NaCu7O4 (C2/m), F(O) defect (4-fold site), substitution level 1/8 | GGA-PBEsol (remark: doubtful: the moment doesn't fit the electron count, so bands are partly filled on this k-mesh) | M_tot per cell: 0.670 μB | highest spin moment of any atom: 0.070 μB
Ti2Cu12AlNi (Fmm2) | EAM (force field) | shear sound speed (polycrystalline): 1.821 km/s | θD from the mean sound velocity: 259.3 K
Sr2ZnWO6 (P21/c) | GGA-PBEsol | mean atomic volume: 12.4 A^3/atom; vs measured: volume 12.52 Å³/atom (diffraction)
Sc5InN6 (Cmmm), (010) face, slab thickness = 6.8 Å | GGA-PBE | electron affinity (EA): 2.99 eV
Li4AgCuSb2 (R3m), (11-20) face, slab thickness = 6.9 Å | SevenNet-l3i5 (machine-learned potential) | E_surf: 0.38 J m⁻²
ordered GeS0.5Se0.5, Se(Ge)^0 defect (next to 2 S and 1 Se) in a sheet, vs. pure elements, 32 atoms/cell | PET-OMat-S (machine-learned potential) (remark: doubtful: it relaxed to a cell whose proportions differ from the given one's by over 8%) | E_form: 1.44 eV
greenockite (CdS) | GGA-PBEsol | VRH shear modulus G: 17.34 GPa | isotropic Young's modulus in the Voigt–Reuss–Hill (VRH) scheme: 47.53 GPa | C11: 85.77 GPa | C12: 52.34 GPa | C13: 45.03 GPa | C33: 94.74 GPa; vs measured: shear modulus 15 GPa (hexagonal, 293 K, polycrystal average from single-crystal data), Young's modulus 42 GPa (hexagonal, polycrystal, 293 K), C11 84.31 GPa (B4 (α-ZnS type), 300 K), C12 53.34 GPa, C13 46.4 GPa (hexagonal (6mm), single crystal), C33 93.8 GPa (wurtzite, 300 K)
CoNi2S4 (Fddd), Al(Co) defect, substitution level 1/4 | RPBE | electronic density of states near the Fermi level (within about 0.4 eV): 0.552 states/eV per atom
4H-Au (P6_3/mmc) | GGA-PBE | electronic density of states near the Fermi level (within about 0.2 eV): 0.286 states/eV per atom | mean carrier speed at the Fermi energy: 13.61 10⁵ m/s
rock-salt NaCl, (001) face, slab thickness = 11.2 Å | SCAN | calculated minimum vertical band gap: 5.906 eV; vs measured: bulk NaCl (Fm-3m): band gap 8.6 eV (298 K)
ScAg2Al (Fm-3m), (110) face, slab thickness = 9.2 Å | MACE-MPA-0 (machine-learned potential) | E_surf: 1.09 J m⁻²
NiAs-type VP, (10-10) face, slab thickness = 10.9 Å | GGA-PBE | electronic density of states near the Fermi level (within about 0.2 eV): 0.929 states/eV per atom